compound  symmetry  system  experiment  method  remark  result
ordered Cd0.5Hg0.5Se  P-4m2, No. 115  -0.5% biaxial strain in the (001) plane  -  WC  -  elastic strain energy 0.134 meV atom⁻¹; mean biaxial stress (tension positive) -0.160 GPa
Ce2S2Te  P-3m1  -  -  SevenNet-0 (machine-learned potential)  -  bulk elastic modulus 49 GPa
rock-salt AlSb  Fm-3m  -  -  GGA-PBE  -  N(E) within ~0.2 eV of EF 0.570 states/eV per atom; average Fermi velocity 8.894 10⁵ m/s
HfO6Zr2  Immm, No. 71  -  -  PET-OMAD-S (machine-learned potential)  -  mean atomic volume 10.7 Å³ per atom
In2Te5  I4/m, No. 87  +0.75% uniaxial strain along [001]  -  CHGNet 0.3.0 (machine-learned potential)  -  elastic strain energy 0.054 meV atom⁻¹; longitudinal stress in uniaxial tension (+) or compression (−) 0.064 GPa
NNb  Fm-3m, No. 225  -  bulk modulus 319 GPa (on a polycrystal)  GGA-PBE  -  bulk elastic modulus 310 GPa
breithauptite (NiSb)  -  +2% biaxial strain in the (0001) plane  -  PET-MAD-S 1.6 (machine-learned potential)  -  lowest Γ-point phonon frequency excluding acoustic modes (imaginary reported as negative) 118.6 1/cm
Ga2MnO6Si  P-6m2, No. 187  at 9 GPa  -  GGA-PBEsol  -  net magnetic moment μ 0.42 μB per atom
Cu2Pt  P-3m1, No. 164  +1.5% biaxial strain in the (0001) plane  -  EAM (force field)  -  mean atomic volume 12.7 Å³ per atom
ClNNaNb  P-6m2, No. 187  -  -  GGA-PBEsol  -  cell length a 3.095 Å; length of lattice vector c 14.14 Å; density ρ 4.681 g/cc; average distance from each atom to its closest neighbor 2.387 Å
CdHgSSe  Pmm2, No. 25  +2.4% biaxial strain in the (001) plane  -  PET-OMat-S (machine-learned potential)  -  mean atomic volume 28.8 Å³ per atom
GeSSeSn  Pmc2_1, No. 26  +2% biaxial strain in the (001) plane, other dimensions held  -  rev-vdW-DF2  -  average distance from each atom to its closest neighbor 2.581 Å; shortest Ge–neighbor distance in the first coordination shell 2.529 Å; first-shell Ge bond distance (max.) 2.583 Å
Mg3CdO4  Pm-3m  +1% biaxial strain in the (001) plane  -  BLYP  doubtful  orientationally averaged effective hole mass (harmonic average) 0.671 m0
GeMg2N4Sn  Pc, No. 7  +2% biaxial strain in the (001) plane  -  GGA-PBE  -  orientationally averaged effective hole mass (harmonic average) 0.504 m0; elastic strain energy 7.687 meV atom⁻¹; mean biaxial stress (tension positive) 4.720 GPa
LaNaO6Zr2  Fm-3m, No. 225  -  -  PBE0@PBE  -  computed electronic band gap 5.42 eV
F2LiMn2N2  Cm, No. 8  +1% biaxial strain in the (001) plane, other dimensions held  -  GGA-PBE  not the ground state  average distance from each atom to its closest neighbor 1.889 Å; shortest N–neighbor distance in the first coordination shell 1.789 Å; first-shell N bond distance (max.) 2.134 Å
Ir2Y  Fd-3m, No. 227  on the lattice of YAl2  -  r²SCAN  without LO-TO splitting  highest-frequency Γ mode without LO–TO splitting 150 1/cm
ordered Zn0.5Hg0.5Te  R3m, No. 160  +1% biaxial strain in the (0001) plane  -  r2SCAN+SOC  -  elastic strain energy 1.632 meV atom⁻¹; mean biaxial stress (tension positive) 0.808 GPa
GeO4Sn2Zn  Imm2, No. 44  at 3 GPa  -  HSE06@PBE  -  computed smallest valence-to-conduction band gap at the same k-point 2.057 eV
NiO6Ti2Zn  R3, No. 146  -  -  PET-OMat-S (machine-learned potential)  -  lowest Γ-point phonon frequency excluding acoustic modes (imaginary reported as negative) 132.5 1/cm
SSeTeZn3  P3m1, No. 156  -  -  SevenNet-0 (machine-learned potential)  -  mean atomic volume 24.3 Å³ per atom
ZnP4  P41212  -  -  PET-OMat-S (machine-learned potential)  -  E_form -0.09 eV atom⁻¹
RuNbO4  Cmmm  -  -  MACE-MPA-0 (machine-learned potential)  -  G_Hill 58.82 GPa; Young's modulus E in the Hill approximation 160.9 GPa; Voigt-Reuss-Hill Poisson ratio ν_VRH 0.368; isotropic aggregate VP 6.782 km s⁻¹; transverse sound velocity vt of the polycrystalline aggregate 3.100 km s⁻¹; Debye temperature from elastic wave velocities 458.6 K
TaTi  P4/mmm, No. 123  -  -  GGA-PBE  -  N(E) within ~0.2 eV of EF 1.594 states/eV per atom; average Fermi velocity 3.412 10⁵ m/s